First-principles data

Compound  Symmetry  System  Method  Remark  Result  experiment
CdZnO2  R3m  (11-20) surface, 10.1 Å film  GGA-PBEsol  -  computed smallest direct gap 0.662 eV  -
Ti$_{2}$ZrPb$_{3}$O$_{9}$  No. 25  Zr$_{\mathrm{Pb}}$ (q = 0) center (site 1 of 2), 30-atom supercell, referenced to the pure elements  r²SCAN  -  formation energy -2.45 eV  -
NbScSi$_{2}$(100) slab  No. 31  5.5 Å thick film  GGA-PBEsol  -  surface energy 1.99 J/m2  -
PdPtSi(100) slab  No. 119  8.1 Å thick film  vdW-DF-cx  doubtful: it includes the strain energy of another functional's geometry  surface energy 1.72 J/m2  -
Rb$_{2}$H$_{4}$ZnCdO$_{2}$I$_{6}$  No. 1  -  GGA-PBEsol  -  volume 29.1 Å³/atom  -
ScN  I4/mmm  Si substituting for N, under -3% of biaxial strain in the (001) plane, 1 in 16  GGA-PBE  -  lattice constant a 3.094 Å; lattice constant c 4.710 Å; mean distance from the doped site to its 6 nearest neighbours 2.401 Å; change in volume per atom 2.363 %  -
hafnium silicon selenide (HfSiSe)  No. 129  V$_{\mathrm{Se}}$ (q = 0) center, 24-atom supercell, referenced to the pure elements  GGA-PBEsol  doubtful: it includes the strain energy of another functional's geometry  formation energy 3.99 eV  -
δ1-molybdenum mononitride(11$\bar{2}$0) slab  -  7.2 Å thick film  PET-OMat-S (machine-learned potential)  -  surface energy 1.73 J/m2  -
wurtzite gallium(III) antimonide(11$\bar{2}$0) slab  No. 186  8.5 Å thick film  DFT-LDA  -  mean distance to the nearest neighbour 2.596 Å; distance between the film's outermost nuclei 6.866 Å; shortest distance between two atoms 2.579 Å  -
Au$_{2}$As$_{2}$P  No. 12  -  PET-OMat-S (machine-learned potential)  -  bulk modulus 64 GPa  -
Ti$_{3}$Hf$_{2}$CN$_{4}$  No. 166  Zr$_{\mathrm{Hf}}$ center, 16.7% Zr-doped  SCAN  -  density of states within about 0.4 eV of the Fermi level 0.363 states/eV per atom  -
CdI2-type tin(IV) selenide  -  two-dimensional structure, thickness 1 layer  HSE03  -  electron affinity 5.16 eV  SnSe2 (P-3m1): electron affinity = 5.18 eV (n-type)
AlCu$_{3}$(100) slab  No. 59  4.2 Å thick film  GGA-PBE  -  work function 4.60 eV  -
lonsdaleite (C)  P63/mmc  -  GFN1-xTB (tight binding)  -  computed widest gap near the Fermi level 5.725 eV; computed gap between filled and empty levels 5.725 eV  C (diamond, Fd-3m): band gap = 5.4 eV (298 K)
CdZn2S3  P3m1  neutral Cd vacancy (site 1 of 2), 36-atom cell  GGA-PBE  -  mean outward shift of the defect site's first shell of neighbours -0.184 Å; largest shift of a host atom 0.235 Å  -
InAl$_{5}$P$_{2}$As$_{3}$Sb  No. 8  -  GGA-PBE  doubtful: it includes the strain energy of another functional's geometry  formation energy -0.41 eV/atom  -
Al$_{2}$Cu$_{3}$Ni$_{3}$  No. 115  Au$_{\mathrm{Ni}}$ center (site 2 of 3), 1 out of 12  GGA-PBEsol  -  lattice constant a 3.654 Å; lattice constant c 6.959 Å; mean distance from the doped site to its 12 nearest neighbours 2.595 Å; change in volume per atom 2.123 %  -
Sc$_{2}$InN$_{3}$(10$\bar{1}$0) slab  No. 164  5.6 Å thick film  DFT-LDA  -  work function 3.03 eV  -
LaYO3  P3m1  (11-20) surface, 3.8 Å film  GGA-PBE  doubtful: it includes the strain energy of another functional's geometry  surface energy 0.93 J/m2  -
delta-hafnium mononitride(001) slab  -  11.2 Å thick film  PET-MAD-S 1.6 (machine-learned potential)  -  surface energy 1.44 J/m2  -
α-elemental tin(311) slab  -  11.8-Å-thick slab passivated with hydrogen  GGA-PBEsol  -  computed band gap 0.54 eV  bulk Sn (α, Fd-3m): band gap = 0.0 eV (0 K)
Al$_{3}$PAs$_{2}$  No. 156  V$_{\mathrm{Al}}$ (q = 0) center (next to 4 As), 24-atom supercell, referenced to the pure elements  LAK  doubtful: it includes the strain energy of another functional's geometry  formation energy 4.36 eV  -
Fe$_{2}$SeTe  No. 187  -  PET-OMat-S (machine-learned potential)  without LO-TO splitting  highest zone-center phonon frequency 168 cm-1  -
Sb$_{2}$STe$_{2}$  No. 160  Br$_{\mathrm{S}}$ center, 1 out of 7  SCAN  doubtful: it includes the strain energy of another functional's geometry  substitution energy -0.29 eV  -
MoW$_{3}$Se$_{8}$  No. 25  Cl$_{\mathrm{Se}}$ center (site 3 of 4), 1 out of 16  PET-OMat-S+D3(BJ) (machine-learned potential)  -  substitution energy 0.29 eV  -
3R-copper(I) gallium oxide  -  -  r2SCAN+D4  -  computed smallest direct gap 2.246 eV  CuGaO2 (Pna21): optical gap = 1.47 eV (at an unstated temperature, by diffuse reflectance, on a powder)
Zn4TeSSe2  Pm  -  GGA-PBEsol  -  volume 22.9 Å³/atom  -
sodium hexafluoroarsenate(V) (NaAsF$_{6}$)  -  (001)-oriented film, thickness: approx. 8 Å, indexing: ordered cell  HSE  -  computed smallest direct gap 7.718 eV  -
S1 Sb2 Se1 Te1  No. 11  nanosheet, 2 layers  PBEsol+D3(BJ)  -  electron affinity 4.67 eV  -
NiTaB$_{2}$(001) slab  No. 62  4.1 Å thick film  r²SCAN  -  mean distance to the nearest neighbour 1.929 Å; distance between the film's outermost nuclei 2.773 Å; shortest distance between two atoms 1.698 Å  -
α-cristobalite silicon dioxide(001) slab  No. 92  8.6 Å thick film  DFT-LDA  -  mean distance to the nearest neighbour 1.581 Å; distance between the film's outermost nuclei 7.340 Å; shortest distance between two atoms 1.512 Å  -
AlIn2GaAs2P2  Cmm2  -  HSE  -  computed band gap 1.53 eV  -